Relaxed structures from a DFT study of N on Se's site in Sb2Se3 (Pnma)

They can include metastable forms and reference structures, such as a clean host or a free molecule. Learned potentials proposed many of the starting structures, and made any amorphous part.

A periodic cell (NSb24Se35, charge +3), relaxed in DD-RSH-CAM:
60
Lattice="0 0 -11.609 0 -11.9659 0 -12.0115 0 0" pbc="T T T"
Sb -4.231 -9.119 -11.188
Sb -4.289 -1.208 -11.17
Sb -4.305 -5.148 -11.106
Se -10.43 -8.953 -10.969
Se -10.459 -4.948 -10.975
Se -10.455 -0.981 -11.009
Se -6.883 -5.172 -10.284
Se -6.722 -9.137 -10.217
Se -6.63 -1.116 -9.98
Sb -11.562 -10.936 -9.614
Sb -11.578 -6.962 -9.579
Sb -11.615 -2.941 -9.618
Se -3.558 -11.035 -9.316
Se -3.739 -7.112 -9.312
Se -3.65 -3.254 -9.303
Sb -5.813 -11.103 -8.062
Se -9.525 -2.913 -7.97
Se -9.469 -10.921 -7.949
Se -9.505 -6.921 -7.938
Sb -5.811 -3.147 -7.67
Sb -5.842 -7.044 -7.537
Se -0.637 -8.906 -7.266
Se -0.661 -0.917 -7.26
Se -0.624 -4.912 -7.232
Se -4.518 -1.076 -6.542
Se -4.601 -9.063 -6.418
Se -4.535 -5.086 -6.352
Sb -10.32 -8.905 -6.165
Sb -10.281 -4.899 -6.179
Sb -10.331 -0.919 -6.197
Sb -1.795 -10.854 -5.395
Sb -1.707 -2.914 -5.362
Sb -1.73 -6.861 -5.348
Se -7.461 -2.968 -5.058
Se -7.497 -7.116 -5.04
N -6.801 -11.12 -4.667
Se -11.492 -10.897 -4.31
Se -11.402 -6.922 -4.263
Se -11.391 -2.917 -4.261
Sb -5.789 -0.923 -4.125
Sb -6.04 -9.191 -4.015
Sb -6.286 -5.022 -3.833
Se -8.347 -11.441 -3.72
Se -2.557 -8.895 -3.567
Se -2.532 -4.907 -3.559
Se -2.561 -0.902 -3.586
Se -8.49 -9.407 -2.388
Se -8.516 -5.051 -2.268
Sb -0.428 -4.907 -1.96
Sb -0.454 -8.889 -1.94
Sb -0.482 -0.909 -1.893
Se -5.325 -7.157 -1.603
Se -5.274 -11.149 -1.384
Se -5.397 -3.063 -1.395
Sb -7.665 -7.046 -0.627
Se -1.565 -6.878 -0.553
Se -1.596 -2.915 -0.566
Se -1.587 -10.859 -0.519
Sb -7.752 -3.285 -0.36
Sb -7.605 -11.024 -0.294

A periodic cell (NSb24Se35, charge +2, net moment 1 μB), relaxed in DD-RSH-CAM with forces of up to 0.29 eV/Å left:
60
Lattice="0 0 -11.609 0 -11.9659 0 -12.0115 0 0" pbc="T T T"
Sb -4.313 -1.027 -11.253
Sb -4.301 -8.905 -11.224
Sb -4.332 -4.97 -11.241
Se -10.543 -5.03 -10.897
Se -10.488 -0.981 -10.901
Se -10.453 -9.099 -10.809
Se -6.708 -4.982 -10.202
Sb -0.048 -11.017 -10.121
Se -6.634 -8.975 -10.121
Se -6.642 -0.981 -10.137
Sb -11.719 -7.057 -9.556
Sb -11.723 -2.996 -9.596
Se -3.361 -10.961 -9.518
Se -3.524 -6.957 -9.408
Se -3.524 -2.991 -9.428
Sb -5.539 -10.949 -8.023
Se -9.534 -7.037 -8.015
Se -9.54 -2.974 -8.038
Sb -5.658 -6.969 -7.82
Sb -5.649 -2.955 -7.827
Se -0.619 -4.987 -7.306
Se -0.573 -9.016 -7.226
Se -0.571 -0.94 -7.237
Se -7.916 -10.955 -6.457
Se -4.577 -9.002 -6.447
Sb -10.198 -4.997 -6.387
Se -4.526 -4.954 -6.433
Se -4.575 -0.929 -6.44
Sb -10.328 -8.765 -5.969
Sb -10.32 -1.221 -6.008
Sb -1.735 -10.95 -5.425
Sb -1.78 -6.936 -5.413
Sb -1.782 -2.963 -5.409
Se -7.59 -7.08 -5.226
Se -7.597 -2.958 -5.211
N -7.221 -10.995 -4.778
Se -11.396 -6.926 -4.322
Se -11.391 -3.019 -4.324
Se -11.439 -10.965 -4.218
Sb -6.456 -9.179 -3.914
Sb -6.483 -5.016 -3.869
Sb -6.456 -0.843 -3.93
Se -2.498 -8.935 -3.586
Se -2.407 -4.966 -3.592
Se -2.497 -1.017 -3.583
Se -8.601 -9.018 -2.313
Se -8.608 -4.993 -2.254
Se -8.597 -0.958 -2.304
Sb -0.329 -8.89 -2.129
Sb -0.309 -1.048 -2.13
Sb -0.361 -4.969 -1.809
Se -5.408 -10.96 -1.55
Se -5.409 -6.975 -1.56
Se -5.408 -2.994 -1.556
Se -1.517 -10.946 -0.774
Se -1.546 -6.971 -0.613
Se -1.527 -2.954 -0.6
Sb -7.795 -10.984 -0.538
Sb -7.766 -6.986 -0.524
Sb -7.756 -3.015 -0.5

A periodic cell (NSb24Se35, charge +1), relaxed in DD-RSH-CAM:
60
Lattice="0 0 -11.609 0 -11.9659 0 -12.0115 0 0" pbc="T T T"
Sb -4.265 -5.02 -11.212
Sb -4.239 -1.098 -11.177
Sb -4.44 -8.854 -11.054
Se -10.52 -9.052 -10.987
Se -10.472 -5.079 -11.014
Se -10.49 -1.074 -11.011
Se -6.648 -1.058 -10.225
Se -6.795 -9.023 -10.081
Se -6.658 -4.929 -10.131
Sb -11.651 -11.063 -9.589
Sb -11.662 -7.047 -9.635
Sb -11.588 -3.075 -9.635
Se -3.468 -3.061 -9.43
Se -3.593 -6.94 -9.346
Se -3.44 -11.424 -9.097
Sb -5.745 -3.046 -8.112
Se -9.504 -11.047 -8.038
Se -9.538 -7.036 -8.042
Se -9.483 -3.059 -8.03
Sb -5.803 -6.941 -7.711
Se -0.613 -9.019 -7.321
Se -0.61 -5.032 -7.273
Se -0.59 -1.047 -7.297
Se -4.271 -0.529 -7.161
Sb -6.255 -10.744 -6.78
Se -4.548 -4.928 -6.557
Se -4.467 -8.86 -6.503
Sb -10.285 -9.018 -6.256
Sb -10.251 -5.085 -6.217
Sb -10.259 -1.098 -6.224
Sb -1.74 -7.003 -5.381
Sb -1.707 -3.053 -5.387
Sb -1.679 -10.998 -5.341
Se -7.406 -2.884 -5.252
Se -7.499 -7.076 -5.226
N -6.59 -10.976 -4.779
Se -11.345 -11.02 -4.279
Se -11.383 -7.047 -4.348
Se -11.376 -3.034 -4.315
Sb -6.359 -4.966 -4.029
Sb -6.192 -9.207 -3.752
Sb -6.26 -0.789 -3.688
Se -2.516 -9.003 -3.583
Se -2.498 -5.026 -3.608
Se -2.547 -1.031 -3.619
Se -8.492 -9.07 -2.341
Se -8.421 -5.086 -2.308
Se -8.494 -0.942 -2.344
Sb -0.37 -5.011 -1.993
Sb -0.439 -0.992 -1.976
Sb -0.424 -9 -1.947
Se -5.331 -3.045 -1.55
Se -5.408 -10.963 -1.481
Se -5.312 -7.108 -1.339
Se -1.558 -3.026 -0.657
Se -1.614 -10.976 -0.612
Se -1.575 -6.968 -0.628
Sb -7.816 -7.134 -0.542
Sb -7.701 -3.024 -0.51
Sb -7.794 -11.023 -0.437

A periodic cell (NSb24Se35, charge -1), relaxed in DD-RSH-CAM:
60
Lattice="0 0 -11.609 0 -11.9659 0 -12.0115 0 0" pbc="T T T"
Sb -4.378 -4.988 -11.353
Sb -4.25 -0.925 -11.062
Se -10.484 -8.996 -10.95
Sb -4.269 -9.043 -11.048
Se -10.496 -5.02 -10.955
Se -10.481 -1.042 -10.952
Se -6.709 -8.947 -10.205
Se -6.715 -4.987 -10.242
Se -6.699 -1.057 -10.231
Sb -11.646 -10.999 -9.608
Sb -11.68 -7.008 -9.614
Sb -11.671 -3.023 -9.613
Se -3.523 -6.972 -9.409
Se -3.513 -3.003 -9.42
Se -3.699 -10.984 -9.296
Se -9.501 -10.981 -8.013
Se -9.545 -6.988 -8.032
Se -9.535 -3.009 -8.03
Sb -5.655 -6.966 -7.815
Sb -5.63 -2.951 -7.814
Se -0.629 -8.972 -7.275
Se -0.622 -4.983 -7.259
Se -0.62 -0.993 -7.269
Sb -6.039 -10.95 -6.897
Se -4.493 -4.956 -6.486
Se -4.423 -8.905 -6.445
Se -4.396 -1.005 -6.449
Sb -10.272 -8.952 -6.235
Sb -10.252 -5.006 -6.207
Sb -10.261 -1.052 -6.235
Sb -1.738 -6.948 -5.355
Sb -1.72 -2.981 -5.353
Sb -1.703 -10.945 -5.338
Se -7.535 -7.124 -5.259
Se -7.533 -2.909 -5.25
N -6.749 -10.983 -4.93
Se -11.366 -10.965 -4.276
Se -11.373 -6.974 -4.332
Se -11.36 -2.995 -4.32
Sb -6.334 -9.21 -3.884
Sb -6.506 -5.01 -3.853
Sb -6.333 -0.795 -3.89
Se -2.469 -8.951 -3.551
Se -2.483 -4.969 -3.562
Se -2.468 -0.983 -3.553
Se -8.531 -9.088 -2.37
Se -8.534 -0.919 -2.372
Se -8.626 -5.006 -2.322
Sb -0.331 -8.938 -1.98
Sb -0.342 -4.952 -1.954
Sb -0.328 -0.959 -1.989
Se -5.4 -6.955 -1.586
Se -5.391 -3.04 -1.611
Se -5.386 -10.978 -1.509
Se -1.486 -10.925 -0.634
Se -1.534 -6.933 -0.641
Se -1.523 -2.956 -0.643
Sb -7.761 -11.001 -0.498
Sb -7.741 -7.056 -0.531
Sb -7.729 -2.964 -0.53

A periodic cell (NSb24Se35, charge +3), relaxed in r2SCAN+rVV10 with forces of up to 0.18 eV/Å left:
60
Lattice="0 0 -11.609 0 -11.9659 0 -12.0115 0 0" pbc="T T T"
Sb -4.221 -9.109 -11.179
Sb -4.282 -1.184 -11.162
Sb -4.277 -5.141 -11.095
Se -10.432 -8.963 -10.979
Se -10.465 -4.968 -10.987
Se -10.447 -0.999 -11.015
Se -6.893 -5.139 -10.271
Se -6.735 -9.111 -10.192
Se -6.644 -1.104 -9.96
Sb -11.579 -10.948 -9.628
Sb -11.604 -6.975 -9.592
Sb -11.641 -2.957 -9.631
Se -3.542 -11.006 -9.28
Se -3.722 -7.093 -9.284
Se -3.622 -3.25 -9.279
Sb -5.843 -11.099 -8.076
Se -9.455 -10.935 -7.965
Se -9.502 -6.943 -7.958
Se -9.521 -2.933 -7.997
Sb -5.814 -3.135 -7.665
Sb -5.86 -7.029 -7.508
Se -0.642 -8.928 -7.279
Se -0.673 -0.934 -7.289
Se -0.627 -4.93 -7.242
Se -4.491 -1.064 -6.555
Se -4.587 -9.052 -6.413
Se -4.521 -5.069 -6.333
Sb -10.311 -8.922 -6.155
Sb -10.266 -4.916 -6.179
Sb -10.325 -0.936 -6.213
Sb -1.815 -10.875 -5.404
Sb -1.708 -2.933 -5.363
Sb -1.735 -6.882 -5.347
Se -7.485 -2.956 -5.064
Se -7.506 -7.099 -5.03
N -6.804 -11.131 -4.695
Se -11.502 -10.912 -4.309
Se -11.389 -6.935 -4.25
Se -11.378 -2.933 -4.247
Sb -5.767 -0.944 -4.155
Sb -6.012 -9.192 -4.032
Sb -6.257 -5.008 -3.843
Se -8.384 -11.426 -3.743
Se -2.561 -0.921 -3.568
Se -2.566 -8.917 -3.549
Se -2.534 -4.925 -3.541
Se -8.535 -9.4 -2.409
Se -8.528 -5.018 -2.288
Sb -0.433 -8.904 -1.927
Sb -0.409 -4.916 -1.943
Sb -0.454 -0.918 -1.888
Se -5.323 -7.129 -1.599
Se -5.279 -11.137 -1.368
Se -5.377 -3.036 -1.399
Sb -7.674 -7.002 -0.616
Se -1.597 -2.921 -0.56
Se -1.59 -10.869 -0.509
Se -1.567 -6.89 -0.541
Sb -7.753 -3.246 -0.386
Sb -7.636 -10.995 -0.298

A periodic cell (NSb24Se35, charge +1), relaxed in r2SCAN+rVV10 with forces of up to 0.28 eV/Å left:
60
Lattice="0 0 -11.609 0 -11.9659 0 -12.0115 0 0" pbc="T T T"
Sb -4.254 -5.014 -11.198
Sb -4.422 -8.862 -11.052
Sb -4.232 -1.092 -11.147
Se -10.508 -9.055 -10.989
Se -10.459 -5.083 -11.021
Se -10.478 -1.073 -11.021
Se -6.666 -1.036 -10.21
Se -6.791 -9.031 -10.087
Se -6.673 -4.939 -10.112
Sb -11.608 -3.074 -9.652
Sb -11.679 -11.065 -9.603
Sb -11.686 -7.046 -9.647
Se -3.452 -3.069 -9.406
Se -3.564 -6.948 -9.336
Se -3.433 -11.415 -9.05
Se -9.503 -11.051 -8.065
Se -9.521 -7.029 -8.072
Se -9.473 -3.062 -8.053
Sb -5.769 -3.046 -8.106
Sb -5.815 -6.946 -7.696
Se -0.618 -9.027 -7.324
Se -0.623 -5.024 -7.286
Se -0.575 -1.047 -7.296
Se -4.27 -0.543 -7.107
Sb -6.282 -10.75 -6.794
Se -4.535 -4.923 -6.559
Se -4.469 -8.864 -6.495
Sb -10.267 -9.018 -6.263
Sb -10.245 -5.085 -6.221
Sb -10.23 -1.093 -6.219
Sb -1.75 -7.004 -5.385
Sb -1.721 -3.046 -5.389
Sb -1.693 -11.004 -5.338
Se -7.41 -2.891 -5.26
Se -7.517 -7.072 -5.23
N -6.599 -10.973 -4.793
Se -11.341 -11.016 -4.27
Se -11.377 -7.052 -4.336
Se -11.368 -3.033 -4.309
Sb -6.334 -4.967 -4.036
Sb -6.174 -9.188 -3.756
Sb -6.253 -0.799 -3.692
Se -2.516 -9.003 -3.564
Se -2.51 -5.024 -3.594
Se -2.573 -1.028 -3.603
Se -8.516 -9.068 -2.37
Se -8.506 -0.958 -2.369
Se -8.451 -5.074 -2.337
Sb -0.348 -5.009 -1.983
Sb -0.427 -0.988 -1.965
Sb -0.4 -9.006 -1.928
Se -5.308 -3.042 -1.557
Se -5.397 -10.973 -1.506
Se -5.304 -7.099 -1.341
Se -1.564 -3.026 -0.652
Se -1.629 -10.971 -0.596
Sb -7.835 -7.133 -0.563
Se -1.575 -6.963 -0.625
Sb -7.804 -11.023 -0.451
Sb -7.699 -3.019 -0.513
